compound & space group & case & theory & remark & result & experiment \\
\hline
SbAs (antimony arsenide) & #160 & neutral Sb monovacancy (VSb), calculated in a cell of 32 atoms & DFT-r2SCAN & - & mean outward shift of the defect site's first shell of neighbours -0.014 Å; largest shift of a host atom 0.142 Å & - \\
TiNbO$_4$ & #7 & - & DFT-r2SCAN & doubtful: it includes the strain energy of another functional's geometry & formation energy -3.03 eV per atom & - \\
CoNiGeSi (100) & #4 & 9.1 Å thick layer & WC & - & work function 4.62 eV & - \\
AgCuAu$_2$Sn$_2$ (100) & #71 & 4.1 Å thick layer & DFT-PBE & - & density of states within about 0.2 eV of the Fermi level 0.345 states/eV per atom & - \\
MgCd$_2$ZnO$_4$ & #38 & neutral Mg monovacancy (VMg), 32-atom cell, μ$_i$ = μ$_i$(pure element) & DFT (LDA) & doubtful: it includes the strain energy of another functional's geometry & formation energy 9.00 eV & - \\
ordered Sn$_{0.125}$Si$_{0.875}$C & #8 & substitutional N impurity at the C site (NC) (site 8 of 8), 12.5% N substitution & DFT-r2SCAN & - & calculated widest gap near the Fermi level 1.187 eV; calculated gap between filled and empty levels 0.000 eV & - \\
LaNi2Ge2 & I4/mmm & - & PET-MAD-S 1.6 (machine-learned potential) & - & volume 17.1 Å³ per atom & - \\
Mg3Al2S6 & Pnnm & - & PET-MAD-S 1.6 (machine-learned potential) & - & elastic Debye temperature 405.9 K & - \\
face-centered cubic lithium & - & - & DFT (LDA) & - & density of states within about 0.4 eV of the Fermi level 0.495 states/eV per atom; Drude plasma energy (mean over directions) 6.638 eV; resistivity times mean free path, ρλ (mean over directions) 9.348 10⁻¹⁶ Ω m² & Li (Im-3m): plasma energy 6.4 eV (by fitting optical data) \\
PdPtSn$_8$ & #21 & - & PET-OMAD-S (machine-learned potential) & - & formation energy -0.31 eV per atom & - \\
ordered Si$_{0.5}$Ge$_{0.25}$Sn$_{0.25}$ & #160 & - & DFT-PBEsol & - & volume 24.1 Å³ per atom & - \\
Pt3NiGeSi3 & Pm & In substituting for Si (next to 2 Ge, 1 Ni and 5 Pt), 1 in 12 & DFT-PBEsol & - & substitution energy 0.59 eV & - \\
ZrSnN2Cl2 & C2/m & sheet, 1 layer & PBE+D3(BJ) & - & ionization energy 7.07 eV & - \\
WMo2 & P-3m1 & (10-10) surface, 3.8 Å film & DFT-PBE & doubtful: it includes the strain energy of another functional's geometry & surface energy 3.00 J/m² & - \\
ordered Sn$_{0.375}$Si$_{0.625}$ & #1 & substitutional Sb impurity at the Si site (SbSi) (site 4 of 5), 1-in-20 replacement & DFT-PBEsol & - & substitution energy 0.27 eV & - \\
Sc$_3$AlInN$_5$ & #8 & - & DFT-PBE & - & lattice constant a 10.00 Å; lattice constant b 4.515 Å; lattice constant c 7.034 Å & - \\